Computed values

[PBE+D3(BJ)] PtSnS₂Se₂ (space group P2/m): volume = 21.6 Å³ per atom
[PET-OMAD-S (machine-learned potential)] HfGeSi₄N₈ (space group R3m): volume = 9.4 Å³ per atom
[MACE-MPA-0 (machine-learned potential)] Co₃ZrB₂ (space group P6/mmm): volume = 10.3 Å³ per atom; vs experiment: volume 10.39 Å³/atom (diffraction)
[DFT (PBE)] orthorhombic ZnGeN2 (space group Pna21): volume = 11.7 Å³ per atom; vs experiment: volume 11.40 Å³/atom (diffraction)
[DFT (r2SCAN)] ZnMg₃Te₂Se₂ (space group Cmmm): volume = 23.1 Å³ per atom
[SevenNet-0 (machine-learned potential)] chalcopyrite GaAgSe₂: volume = 25.8 Å³ per atom; vs experiment: volume 24.26 Å³/atom (diffraction)
[PET-OMAD-S (machine-learned potential)] alpha-GeTe (space group R3m): volume = 26.1 Å³ per atom; vs experiment: GeTe (Fm-3m): volume 26.81 Å³/atom (diffraction)
[DFT (PBEsol)] Fe₂Si (space group P-3m1): volume = 10.5 Å³ per atom
[SCC-DFTB (tight binding)] Ag: volume = 19.3 Å³ per atom; vs experiment: volume 16.87 Å³/atom (diffraction)
[DFT (LDA)] Sn₂AuIrZr₂ (space group R3m): volume = 21.2 Å³ per atom
[GFN1-xTB (tight binding)] Ga4AsP3 (space group P-43m): volume = 22.8 Å³ per atom
[MACE-MPA-0 (machine-learned potential)] NaLaHf2O6 (space group I-42m): volume = 13.5 Å³ per atom